Calculated properties

C16H22Br6F2As2Sn [P-1] / rVV10 / calculated Eg: 1.6 eV
Sr2RuS4 [I4/mmm] / WC / calculated Eg: 0.0 eV
C10H8P3O6V [C2] / HSE06+D3(BJ) / calculated Eg: 1.2 eV
Ti5Mo4Al [P4/mmm] / BLYP / calculated Eg: 0.0 eV
Fe2PdNi5 [Pbam], under biaxial strain of +1% in the (001) plane, other dimensions fixed / N12 / calculated Eg: 0.0 eV
MnFe8Pt2Ni [Pmm2] / hybrid DFT (HSE06) / calculated Eg: 0.0 eV
ordered Ga0.5Al0.5P0.5As0.5 [Pmm2], -2% isotropic strain within the (001) plane / evGW@r2SCAN / calculated Eg: 1.8 eV
ordered Hg0.375Zn0.625S0.75Te0.25 [P3m1], uniaxial strain ∥ [0001]: +1% / mBEEF (remark: doubtful: the gap is so narrow that the bands may be crossed or inverted) / calculated Eg: 0.1 eV
hexagonal Al4SiC4, -1% isotropic strain within the (0001) plane / CAM-B3LYP / calculated Eg: 5.1 eV; vs observed: unstrained Al4SiC4 (hexagonal wurtzite-type Al4SiC4, P63mc): band gap 2.5 eV (phase modulated spectroscopic ellipsometry)
C8H8N2O2 [C2/c] / GW (G0W0 from PBE) / calculated Eg: 4.1 eV
HfTiZr2Co2Si6 [Cm] / r2SCAN-L / calculated Eg: 0.0 eV
Ti6CoAg [I4/mmm] / hybrid DFT (HSE06) / calculated Eg: 0.0 eV
ordered MoS1.5Te0.5, isolated sheet / HSEsol / calculated Eg: 2.1 eV
In3GaN4 [P3m1] / hybrid DFT (HSE06) / calculated Eg: 1.0 eV
C2H3AuClN [P2_1/m] / evGW0@r2SCAN / calculated Eg: 6.0 eV
TlCuGa2Te4 [I-42m] / DFT-PBEsol / calculated Eg: 0.0 eV
V4Fe2NiPtSn4 [I-4], lattice fixed to that of Nb4Fe2NiPtSn4 / SCAN0 / calculated Eg: 1.6 eV
Zr2VS4Se2 [P3m1], under an applied pressure of 4 GPa / PBEsol+DMFT / calculated Eg: 0.0 eV
InSn2Sb3 [Cm] / optPBE-vdW / calculated Eg: 0.0 eV
Pd3In2 [Fddd], lattice fixed to that of Au3In2 / DFT-PBEsol (remark: doubtful: it relaxed to a cell whose proportions differ from the given one's by over 8%) / calculated Eg: 0.0 eV
C6H12N2O4 [P-1], under an applied pressure of 2 GPa / PBEsol+D3 / calculated Eg: 3.0 eV
HfZr4Zn [P4/mmm] / LDA (VWN) / calculated Eg: 0.0 eV
HfZn3AlGa2 [C2/c] / hybrid DFT (HSE06) / calculated Eg: 0.0 eV
ordered GaP0.875Sb0.125 [I-42m], +1.6% isotropic strain within the (001) plane / hybrid DFT (HSE06) / calculated Eg: 1.8 eV
BaCaSnBiO6 [F-43m], under an applied pressure of 12 GPa / TPSS / calculated Eg: 0.0 eV
Li2MgSiTe4 [I-4] / hybrid DFT (HSE06) / calculated Eg: 2.6 eV
B2Al3NP4 [R3m] / TASK / calculated Eg: 0.7 eV
CrAu3 [I4/mmm] / WC / calculated Eg: 0.0 eV
NiAs-type MgTe, uniaxial strain ∥ [1-100]: -0.5% / hybrid DFT (HSE06) / calculated Eg: 1.5 eV; vs observed: unstrained MgTe (phase not stated): band gap 3.6 eV
CoB2PbO6 [R-3] / hybrid DFT (HSE06) / calculated Eg: 1.9 eV
Ba3Fe3Si2TaO14 [P321], up-up-down spin configuration / DFT-PBEsol (remark: doubtful) / calculated Eg: 1.0 eV
SnHgZn2S4 [I-42m] / hybrid DFT (HSE06) / calculated Eg: 1.9 eV